{"compound": "Sr2NiTeO6", "space_group": "I4/m", "method": "DFT (PBE)", "remark": "not the ground state", "maximum atom-resolved spin moment [μB]": 1.696}
{"compound": "W2NbVS8", "space_group": "Pmm2", "method": "vdW-DF-cx", "atomic volume [A^3/atom]": 17.8}
{"compound": "WS2", "system": "sheet, +1.2% biaxial strain in its plane", "method": "GFN1-xTB (tight binding)", "computed minimum direct energy gap [eV]": 1.959}
{"compound": "HfZrSn2S8", "space_group": "P3m1", "system": "+1.6% biaxial strain parallel to (0001), zero out-of-plane strain", "method": "PBE+D3(BJ)", "hole effective mass mh* harmonically averaged over directions [m0]": 0.870}
{"compound": "W6AlSiC4", "space_group": "P-6m2", "method": "MACE-MPA-0 (machine-learned potential)", "atomic volume [A^3/atom]": 12.0}
{"compound": "Mg2CdZnO4", "space_group": "P4mm", "method": "DFT (r2SCAN)", "hole effective mass mh* harmonically averaged over directions [m0]": 0.721}
{"compound": "TaWMoN3", "space_group": "R3", "method": "DFT (r2SCAN)", "remark": "without LO-TO splitting", "highest-frequency Γ mode without LO–TO splitting [cm⁻¹]": 558}
{"compound": "GeHfO3", "space_group": "Amm2", "method": "MACE-MPA-0 (machine-learned potential)", "atomic volume [A^3/atom]": 14.2}
{"compound": "GaMn", "space_group": "Pm-3m", "method": "DFT (PBEsol)", "remark": "not the ground state", "computed energy gap [eV]": 0.00}
{"compound": "TiMoCo3Al3", "space_group": "R-3m", "method": "DFT (PBEsol)", "DOS near EF (about ±0.2 eV) [states/eV per atom]": 0.745, "spin polarisation near the Fermi level [%]": 18.33, "maximum atom-resolved spin moment [μB]": 0.369}
{"compound": "NbMoS4", "system": "sheet, +0.75% uniaxial strain in its plane, at right angles to a shortest lattice vector", "method": "PW91", "work function Φ [eV]": 6.05}
{"compound": "LiGaO2", "space_group": "P4/mmm", "method": "MACE-MPA-0 (machine-learned potential)", "total energy with respect to the Pna21 structure [meV per atom]": 225.1}
{"compound": "NiZnPb2", "space_group": "P-3m1", "method": "DFT (PBEsol)", "remark": "doubtful", "average vF [10⁵ m/s]": 8.872}
{"compound": "La2WO6", "space_group": "I-42m", "method": "DFT (r2SCAN)", "computed energy gap [eV]": 4.38}
{"compound": "Ge2BiSb3Se8", "space_group": "C222", "method": "HSEsol", "remark": "doubtful: the step to a band edge, which was taken from another method's bands, may not hold here", "computed energy gap [eV]": 0.00}
{"compound": "α-CuAlCl4", "method": "DFT (PBEsol)", "a [angstrom]": 5.400, "unit-cell edge length c [angstrom]": 9.876, "ρ [g cm⁻³]": 2.679, "mean distance to the closest neighbouring atom [angstrom]": 2.181, "distance from chlorine to the closest atom in its first coordination shell [angstrom]": 2.158, "distance from Cl to its farthest first-shell neighbor [angstrom]": 2.297, "experiment": "a = 5.441, c = 10.113 Å (single crystal, single-crystal X-ray diffraction)"}
{"compound": "Ga8TeSe7", "space_group": "P3m1", "method": "PET-OMat-S+D3(BJ) (machine-learned potential)", "frequency of the lowest Γ-point optical mode (negative values denote imaginary frequencies) [cm⁻¹]": 12.18}
{"compound": "Pd2Ni2SiGe3", "space_group": "Pm", "system": "+3% [100] uniaxial strain", "method": "DFT (PBEsol)", "remark": "doubtful", "strain energy [meV per atom]": 4.947}
{"compound": "BAl5As6", "space_group": "Pmm2", "method": "DFT (PBEsol)", "formation enthalpy [eV atom⁻¹]": -0.28}
{"compound": "Cd5Se2Te3", "space_group": "R3m", "system": "+1.12% shear strain between [1-100] and [11-20]", "method": "DFT (PBE)", "mean distance to the closest neighbouring atom [angstrom]": 2.755, "distance from selenium to the closest atom in its first coordination shell [angstrom]": 2.684, "distance from Se to its farthest first-shell neighbor [angstrom]": 2.755}
{"compound": "Ge4SnSiN8", "space_group": "R3m", "method": "revPBE", "electron effective mass m* [m0]": 0.20}
{"compound": "Ba2PbGeF12", "space_group": "C2/m", "system": "-4.5% [010] uniaxial strain", "method": "PW91", "electron effective mass m* [m0]": 1.32}
{"compound": "NaCu3O2", "space_group": "R-3m", "method": "SevenNet-0 (machine-learned potential)", "elastic constant C44 [GPa]": 4.31, "Voigt-Reuss-Hill Poisson ratio ν_VRH": 0.475, "longitudinal acoustic velocity (polycrystalline average) [km/s]": 3.991, "polycrystalline shear wave velocity [km/s]": 0.869, "Debye characteristic temperature from elastic data [K]": 120.7}
{"compound": "Ba2RuSnO6", "space_group": "C2/m", "system": "fixed Sr2RuSnO6 cell", "method": "DFT (PBE)", "DOS near EF (about ±0.2 eV) [states/eV per atom]": 0.414, "spin polarisation near the Fermi level [%]": -95.26, "maximum atom-resolved spin moment [μB]": 1.457}
{"compound": "WMoN2", "space_group": "Pmm2", "method": "DFT (PBE)", "DOS near EF (about ±0.2 eV) [states/eV per atom]": 0.533, "average vF [10⁵ m/s]": 5.348}
{"compound": "Cd2HgF6", "space_group": "P-3m1", "system": "biaxial ε∥ = -3%, (0001) plane", "method": "DFT (r2SCAN)", "atomic volume [A^3/atom]": 13.3}
{"compound": "Al2GaAs3", "space_group": "I-4m2", "system": "biaxial ε∥ = +3%, (110) plane", "method": "DFT (PBE)", "remark": "without LO-TO splitting", "highest-frequency Γ mode without LO–TO splitting [cm⁻¹]": 365}
{"compound": "YScAlN3", "space_group": "P3m1", "method": "MACE-MPA-0 (machine-learned potential)", "formation enthalpy [eV atom⁻¹]": -1.51}
{"compound": "BiAlO3", "space_group": "R3m", "method": "PBE+D3(BJ)", "computed energy gap [eV]": 2.52}
{"compound": "rhombohedral Al4C3", "space_group": "R-3m", "system": "+3% biaxial strain parallel to (0001), zero out-of-plane strain", "method": "DFT (PBE)", "strain energy [meV per atom]": 26.08, "average of the two in-plane principal stresses (tension taken as positive) [GPa]": 11.18}
{"compound": "Ba3SiO", "space_group": "Pm-3m", "method": "DFT (PBEsol)", "atomic volume [A^3/atom]": 29.9}
{"compound": "HTaS3", "space_group": "R3m", "system": "at 2 GPa", "method": "DFT (r2SCAN)", "ρ [g cm⁻³]": 4.255, "mean distance to the closest neighbouring atom [angstrom]": 1.983, "mean distance between the hydrogen site and the 12 closest atoms [angstrom]": 3.306}